DFT results

* LaNCl [C2/m], (001) face: r2SCAN+rVV10 ionization potential (IP) 5.39 eV
* ThNCl [P4/nmm], (001) face: vdW-DF-cx ionization potential (IP) 5.82 eV
* LiLa$_{2}$VO$_{6}$ [R-3], (0001) face: r2SCAN ionization potential (IP) 4.85 eV
* PbO2 [P-3m1], (0001) surface: rev-vdW-DF2 ionization potential (IP) 8.13 eV
* BiI$_{3}$ [Cmcm], (001) face: optB86b-vdW ionization potential (IP) 6.52 eV [measured: BiI3 (R-3): ionisation energy 6.3 eV (film, ultraviolet photoelectron spectroscopy)]
* CsPaO$_{3}$ [Pm-3m], (100) face: r2SCAN ionization potential (IP) 4.21 eV
* BaNH [Pnma], (110) face: r2SCAN+rVV10 ionization potential (IP) 2.61 eV
* BaAu$_{2}$O$_{4}$ [Cmmm], (021) face: r2SCAN+rVV10 ionization potential (IP) 5.28 eV
* HfGe$_{2}$N$_{4}$ [P-3m1], (0001) face: r2SCAN+rVV10 ionization potential (IP) 6.59 eV
* farringtonite Mg3(PO4)2 [P21/c], (110) surface: r2SCAN ionization potential (IP) 7.22 eV
* PbSn2S6 [P-31m], (0001) surface: r2SCAN+rVV10 ionization potential (IP) 6.99 eV
* K$_{2}$BaTe$_{2}$ [P-3m1], (0001) face: r2SCAN+rVV10 ionization potential (IP) 2.98 eV
* CaSn$_{2}$Cl$_{6}$ [R-3m], (0001) face: r2SCAN+rVV10 ionization potential (IP) 6.89 eV
* h-BN [P63/mmc], (0001) surface: r2SCAN+rVV10 ionization potential (IP) 6.07 eV
* Lu2HfO4I2 [P-3m1], (0001) surface: r2SCAN+D4 ionization potential (IP) 5.59 eV
* NaNO2 [Imm2], (110) surface: r2SCAN+rVV10 ionization potential (IP) 5.90 eV